When Ca4La4IrRu (space group I4/mmm, no. 139) (-0.5% biaxial strain in the (001) plane) is calculated with PBEsol (remark: without LO-TO splitting), the top zone-centre optical mode is 216 1/cm.
We ran evGW0@PBEsol on Au3TaSeTe3 (space group R3m, no. 160) and found that its computed Eg^dir is 1.760 eV.
We ran r2SCAN on SrCo2Pb2 (space group I4/mmm) (on the lattice of SrCo2Sn2) (remark: without LO-TO splitting) and found that its top zone-centre optical mode is 235 1/cm.
When KBr3 (potassium tribromide) (space group P-1, no. 2) is calculated with r2SCAN (remark: without LO-TO splitting), the top zone-centre optical mode is 166 1/cm.
We ran PBEsol on SrSnPbTe3 (space group Imm2) (on the lattice of CaSnPbTe3) (remark: doubtful) and found that its static relative permittivity is 72.3.
We ran PBEsol on zinc-blende ZnSe (space group F-43m) and found that its average volume per atom is 22.4 Å³ per atom. Experimentally, ZnSe (F-43m) has a volume of 22.76 Å³/atom (diffraction).
We ran HSE06 on SrMg2Sb2 (space group I4/mmm, no. 139) and found that its enthalpy of formation is -0.77 eV atom⁻¹.
When FrK3Br4 (space group Cmmm) (on the lattice of FrRb3Br4) is calculated with HSE06, the computed band gap is 4.99 eV.